First-principles data

- SrCaMo2O8 in I-4: r2SCAN density ρ 4.490 g/cm^3, avg. NN distance rNN 1.898 angstrom, lattice constant a 5.323 angstrom, c 11.68 angstrom, mean bond length at the Sr site for 8-fold coordination 2.559 angstrom, mean bond length at the Ca site for 8-fold coordination 2.497 angstrom
- rhombohedral CdZn4SeTe4 in R3m, -1.2% equibiaxial strain in (10-10): HSE06 lowest optical phonon frequency at Γ (imaginary shown as negative) 26.48 cm^-1
- orthorhombic Sr2MgCdAl8 in Immm: PBEsol mean bond length at the Cd site for 12-fold coordination 3.047 angstrom
- tetragonal Ti2Pt2GeSi in P-4m2, +2.4% equibiaxial strain in (001), other strain components zero: HSE06 calculated VBM–CBM gap 1.5 eV
- cubic ZrRu2Si in Fm-3m, -3% [001] uniaxial strain, lateral dimensions fixed: PBEsol (remark: doubtful: the gap is so narrow that the bands may be crossed or inverted) calculated VBM–CBM gap 0.1 eV
- orthorhombic Ba2GeSe4 in Ama2, -2.4% equibiaxial strain in (001): r2SCAN cell volume per atom 32 Å3/atom [experiment: unstrained Ba2GeSe4 (P21/m): volume 30.72 Å³/atom (diffraction)]
- In3BAs4 in Pmm2: GFN1-xTB (tight binding) lowest optical phonon frequency at Γ (imaginary shown as negative) -62.19 cm^-1
- tetragonal YTiO in P4/nmm: r2SCAN enthalpy of formation -2.1 eV atom⁻¹